PET-OMat-S (machine-learned potential) run on Mg4Zn3CdIn4 (P-43m) finished: volume per atom = 23.3 Å³/atom
DFT (r2SCAN) run on Y-Ir-Zn-Al compound Y₃IrZn₂Al₃ (P6̄2m, #189) finished: volume per atom = 20.0 Å³/atom
HSE03+SOC run on Pd-Ag-Ga compound Pd₂AgGa (I4/mmm, #139) finished: volume per atom = 15.3 Å³/atom
DFT (PBEsol) run on MgCdS₂ (magnesium cadmium sulfide) (R3m, #160), P = 3 GPa finished: volume per atom = 22.6 Å³/atom
DFT (PBEsol) run on HfTiNi₂Ge₄ (hafnium titanium nickel germanide) (P4mm, #99) finished: volume per atom = 14.8 Å³/atom
DFT (r2SCAN) run on ZnAl2O4 (Imma) finished: volume per atom = 9.5 Å³/atom; vs measured: ZnAl2O4 (Fd-3m): volume = 9.44 Å³/atom (diffraction)
BEEF-vdW run on Ru-Ag-Cu compound Ru₂AgCu₃ (Amm2, #38) finished: volume per atom = 14.1 Å³/atom
DFT (LDA) run on TaIrSi₂ (tantalum iridium silicide) (Pmc2₁, #26) finished: volume per atom = 14.1 Å³/atom
DFT (r2SCAN) run on Nb-Mn-Pd compound Nb₃Mn₂Pd (P4/mmm, #123) finished: volume per atom = 15.0 Å³/atom
DFT (r2SCAN) run on VSnO₄ (vanadium tin oxide) (Cmmm, #65) finished: volume per atom = 10.9 Å³/atom
hybrid DFT (HSE06) run on CoAu2CuSn2 (Immm) (remark: not the ground state; doubtful) finished: volume per atom = 18.4 Å³/atom
DFT (PBEsol) run on BaCaBeSb₂ (barium calcium beryllium antimonide) (Cmc2₁, #36), P = 1 GPa finished: volume per atom = 28.2 Å³/atom
hybrid DFT (HSE06) run on ZnN₆ (zinc nitride) (C2, #5) finished: volume per atom = 15.1 Å³/atom
DFT (r2SCAN) run on InGa₅Sb₆ (indium gallium antimonide) (R3, #146), (0001) in-plane biaxial strain of +2% finished: volume per atom = 30.8 Å³/atom
DFT (PBEsol) run on Sc-Zr-Al compound ScZr₂Al₆ (P6/mmm, #191) finished: volume per atom = 17.7 Å³/atom
r2SCAN+rVV10 run on Ba-Mn-Bi compound BaMn₂Bi₂ (I4/mmm, #139), P = 1 GPa finished: volume per atom = 28.6 Å³/atom
PET-OMat-S (machine-learned potential) run on zinc oxide (ZnO) (R3m, #160) finished: volume per atom = 12.4 Å³/atom; vs measured: ZnO (P63mc): volume = 11.90 Å³/atom (293 K, diffraction)
hybrid DFT (HSE06) run on In2Ga2AlAs5 (I-4m2), +1.6% biaxial strain in the (001) plane finished: volume per atom = 25.4 Å³/atom
hybrid DFT (HSE06) run on Ba₄Ca₃ScSb₄ (barium calcium scandium antimonide) (I4̄2m, #121) finished: volume per atom = 36.1 Å³/atom
r2SCAN+rVV10+SOC run on Pb₂Ge₃C (Cm, #8) finished: volume per atom = 23.5 Å³/atom
SevenNet-l3i5 (machine-learned potential) run on In₃BiSb₄O₁₂ (P1, #1) finished: volume per atom = 19.2 Å³/atom
r2SCAN+rVV10 run on Hf-Zr-Ta-Cr compound Hf₂ZrTa₃Cr₆ (Cmmm, #65) finished: volume per atom = 15.9 Å³/atom
optB88-vdW run on BaGeS₂ (Pm, #6) finished: volume per atom = 27.3 Å³/atom
SOGGA run on CaVO₂H (P4/mmm, #123) (remark: not the ground state; doubtful) finished: volume per atom = 10.0 Å³/atom
TM run on Ga₃B₃As₄Sb₂ (P3m1, #156) finished: volume per atom = 19.4 Å³/atom
DFT (LDA) run on InAlO₃ (indium aluminum oxide) (R3m, #160) finished: volume per atom = 10.6 Å³/atom
DFT (PBEsol) run on MgAu₂Se₄ (magnesium gold selenide) (I4₁/a, #88) finished: volume per atom = 21.7 Å³/atom
AM05 run on NbTa₃CN₃ (P3m1, #156) finished: volume per atom = 10.8 Å³/atom
PET-OMAD-S (machine-learned potential) run on CdHg2STe2 (C222) finished: volume per atom = 27.7 Å³/atom
BEEF-vdW run on BaCaHg2Al2 (P-3m1) finished: volume per atom = 28.0 Å³/atom
hybrid DFT (HSE06) run on KVBr₅Cl (Imm2, #44) finished: volume per atom = 34.5 Å³/atom
OFR2 run on Ta-W compound TaW (Cmme, #67) finished: volume per atom = 16.6 Å³/atom